BaGa2Se4 (Cccm), +1.5% biaxial strain in the (010) plane / GGA-PBEsol / theoretical lowest direct band-gap energy E_dir: 1.942 eV
In2PbZrO6 (indium lead zirconium oxide) (No. 146) / mTASK / E_onset (α = 10 μm⁻¹): 4.352 eV / reflectivity R(λ = 589 nm): 12.05 % / real refractive index (589 nm): 2.063 / imaginary part of the refractive index at 589 nm: 0.000 / real refractive index (193 nm): 2.432 / imaginary part of the refractive index at 193 nm: 0.996
K2NiF4-type Ca2GeO4 (I4/mmm), +1% uniaxial strain along [110] / mBEEF / mean atomic volume: 11.9 Å3/atom [measured: unstrained Ca2GeO4 (Pnma): volume = 14.46 Å³/atom (295 K, diffraction)]
Na2FeSnS4 (Fmm2) / GGA-PBEsol / mean atomic volume: 24.4 Å3/atom
Ta2VSnSe8 (P3m1) / optB88-vdW / net spin moment: 0.09 μ_B/atom
intermetallic Mn3Fe3Ga2 (No. 47) / r²SCAN / net spin moment: 1.96 μ_B/atom
intermetallic Co2NiIr2Al5 (No. 1), ordered P1 structure / MACE-MPA-0 (machine-learned potential) / heat of formation: -0.74 eV/atom
HfFeAuSi2 (hafnium iron gold silicide) (No. 119) / GGA-PBEsol / volumetric mass density: 11.01 g/cm^3 / average nearest-neighbor distance: 2.436 Å / a-axis length: 3.781 Å / c: 10.28 Å / average Au-site bond length (4 nearest neighbors): 2.377 Å
HfFeZn4 (F-43m) / GGA-PBEsol / heat of formation: -0.12 eV/atom
Cd6HgS7 (R3m) / GGA-PBEsol / mean atomic volume: 24.9 Å3/atom
intermetallic K2Ga3 (No. 139) / r²SCAN / heat of formation: -0.23 eV/atom
intermetallic LaCuAl (No. 187) / optB88-vdW / elastic modulus C13: 48.61 GPa / elastic modulus C33: 61.45 GPa / elastic modulus C44: 15.76 GPa / Poisson's ratio (Voigt–Reuss–Hill average): 0.352 / polycrystalline longitudinal sound velocity: 4.011 km s⁻¹ / transverse elastic wave velocity in the polycrystal: 1.919 km s⁻¹
AgCo2GaTe4 (I-42m) / HSE (remark: not the ground state; doubtful) / theoretical E_gap: 0.00 eV
VSn4Te10 (vanadium tin telluride) (No. 164), -1% [11-20] uniaxial strain / rVV10 / net spin moment: 0.12 μ_B/atom
Au2InSb (P4/mmm) / GGA-PBEsol / heat of formation: -0.11 eV/atom
Ga3NBi2 (No. 123) / PET-OMAD-S (machine-learned potential) (remark: without LO-TO splitting) / maximum zone-center phonon frequency (no LO-TO splitting): 236 cm⁻¹
Sn4PbSi3 (tin lead silicide) (No. 38), keeping the Sn4GeSi3 lattice / r²SCAN / average nearest-neighbor distance: 2.529 Å / average Pb-site bond length (4 nearest neighbors): 2.734 Å
SiNH6F (No. 160) / rev-vdW-DF2 (remark: doubtful) / harmonic average of the effective mass of holes over crystal directions: 7.002 m_0
Ti3MoAl2 (P-3m1), +1.5% uniaxial strain along [0001] / PET-OMAD-S (machine-learned potential) / mean atomic volume: 15.7 Å3/atom
intermetallic WAu5 (No. 189), biaxially strained by +2.4% in the (0001) plane / r²SCAN / density of states N(E) averaged over approximately E_F ± 0.2 eV: 0.515 states/eV per atom / mean in-plane normal stress in the tension-positive convention: 5.579 GPa
Hf2FeSi (Pmmn) / MACE-MPA-0 (machine-learned potential) / heat of formation: -0.57 eV/atom
PbTe (lead(II) telluride) (No. 225), keeping the InTe lattice / GGA-PBEsol / VRH shear modulus G: 36.10 GPa / isotropic Young's modulus in the Voigt–Reuss–Hill (VRH) scheme: 94.04 GPa / elastic modulus C11: 221.7 GPa / elastic modulus C12: 8.29 GPa / elastic modulus C44: 13.83 GPa [measured: unstrained PbTe (Fm-3m): shear modulus = 22.6 GPa, Young's modulus = 58 GPa, C11 = 107.95 GPa (single crystal, 303.2 K), C12 = 7.64 GPa (single crystal, 303.2 K), C44 = 13.4 GPa (300 K)]
intermetallic SrScNi2Ga2 (No. 164) / WC / density of states N(E) averaged over approximately E_F ± 0.2 eV: 0.849 states/eV per atom
MgCdSe2 (P-4m2) / PBEsol+D3(BJ) / theoretical E_gap: 1.62 eV